DFT results

PBE+D4 run on AlGaN6Sb4 (Cm) finished: calculated Eg (direct) = 1.189 eV
DFT (PBE) run on B2 MnNi (Pm-3m), at a pressure of 4 GPa finished: cell volume per atom = 12.1 Å3/atom; vs lab value: MnNi (Pm-3m) at ambient pressure: volume = 13.23 Å³/atom (diffraction)
MACE-MPA-0 (machine-learned potential) run on LaNiO3Rb (Imm2), at a pressure of 2 GPa finished: cell volume per atom = 15.7 Å3/atom
SCAN run on CGeSi2 (P-4m2) finished: electronic DOS in a window of about ±0.2 eV centered on the Fermi energy = 0.169 states/eV per atom
DFT (PBE) run on Ba2ZrSnO6 (P4/mmm) finished: G_Hill = 89.20 GPa, Hill Young's modulus EH = 221.7 GPa, Poisson's ratio (Hill) = 0.243, aggregate compressional wave velocity VP = 6.355 km s⁻¹, vt (polycrystal) = 3.704 km s⁻¹
DFT (PBEsol) run on Sr5Si3 (I4/mcm), +0.5% biaxial strain in the (001) plane finished: strain energy per atom = 0.218 meV/atom, direction-averaged in-plane stress σip (positive for tension) = 0.332 GPa
rev-vdW-DF2 run on MoSeTe (Pm) finished: calculated Eg (direct) = 0.838 eV
r2SCAN meta-GGA run on O6SnWYb (P4mm), at a pressure of 9 GPa finished: calculated E_gap = 0.00 eV
rVV10 run on Bi2InSbSe6 (R3m) finished: cell volume per atom = 28.7 Å3/atom
DFT (PBEsol) run on HgCdSe2 (P63mc) finished: calculated E_gap = 0.00 eV
r2SCAN meta-GGA run on GaN3Sc2 (P-3m1) finished: hole effective mass (harmonic mean over directions) = 0.727 mₑ
WC run on hexagonal close-packed strontium finished: electronic DOS in a window of about ±0.2 eV centered on the Fermi energy = 0.881 states/eV per atom
r2SCAN meta-GGA run on CCrNTi (P4/mmm), -1% strain applied along the [100] axis (remark: not the ground state) finished: electronic DOS in a window of about ±0.2 eV centered on the Fermi energy = 0.224 states/eV per atom, avg. Fermi velocity vF = 3.761 10⁵ m/s, spin polarization near the Fermi level = 50.99 %, largest atomic spin magnetic moment = 2.265 μB
optB88-vdW run on CdTe (P6422) (remark: doubtful: the cell's symmetry or starting geometry may have kept it from a lower structure) finished: G_Hill = 14.94 GPa, Hill Young's modulus EH = 39.70 GPa, Poisson's ratio (Hill) = 0.328, aggregate compressional wave velocity VP = 3.108 km s⁻¹, vt (polycrystal) = 1.571 km s⁻¹, Debye temperature derived from elastic moduli = 163.6 K; vs lab value: CdTe (F-43m): shear modulus = 14 GPa (polycrystal, 298 K), Young's modulus = 35.9 GPa (ceramic, 298 K, hot pressed), Poisson's ratio = 0.4, Debye temperature = 160.8 K (from elastic constants, limit T to 0 K); CdTe (zincblende, F-43m): longitudinal speed of sound = 3.35 km/s, transverse speed of sound = 1.7 km/s (300 K)
r2SCAN meta-GGA run on InGa3Al2As6 (P3m1), -1% biaxial strain in the (11-20) plane finished: hole effective mass (harmonic mean over directions) = 0.232 mₑ, strain energy per atom = 2.334 meV/atom, direction-averaged in-plane stress σip (positive for tension) = -1.544 GPa
DFT (PBEsol) run on Cd3Ge2Pt3 (Pmm2) finished: E_f = -0.10 eV/atom
HSE06@PBE run on MgO3Zn2 (P3m1), -3% equibiaxial strain in (0001), other strain components zero finished: calculated E_gap = 3.23 eV; vs lab value: MgO3Zn2 (alloy, P63mc): band gap = 3.99 eV (film, optical transmission)
DFT-LDA run on C5Ge3Si4Sn4 (P3m1), (0001)-plane biaxial strain: +1.2% finished: electronic DOS in a window of about ±0.4 eV centered on the Fermi energy = 0.156 states/eV per atom
r²SCAN+SOC run on CsCl-type AlRu finished: electronic DOS in a window of about ±0.2 eV centered on the Fermi energy = 0.751 states/eV per atom, avg. Fermi velocity vF = 5.688 10⁵ m/s, G_Hill = 117.9 GPa, Hill Young's modulus EH = 300.3 GPa, stiffness matrix element C11 = 348.9 GPa, stiffness matrix element C12 = 156.8 GPa; vs lab value: shear modulus = 106 GPa (polycrystal, experimental column of Table 8), Young's modulus = 271 GPa (polycrystal, experimental column of Table 8)
PW91 run on GeGa2Te4 (I-4m2) (remark: doubtful: it includes the strain energy of another functional's geometry) finished: E_f = -0.06 eV/atom
DFT (PBE) run on CdCuNiTi (P4mm), lattice fixed to that of TiNiCuZn finished: avg. NN distance rNN = 2.530 angstrom, mean Cd-site bond distance (CN = 14) = 2.825 angstrom
DFT (PBE) run on AlBa2Co2 (C2) finished: cell parameter a = 10.31 angstrom, cell parameter along the b axis = 6.269 angstrom, length of lattice vector c = 9.340 angstrom, lattice parameter β (conventional cell) = 122.7 deg
HSE06@PBE run on SnAl2HfO6 (R3) finished: calculated E_gap = 3.69 eV
PBEsol+D3(BJ) run on ordered Ga0.25Al0.75Sb (P-4m2) finished: calculated Eg (direct) = 0.891 eV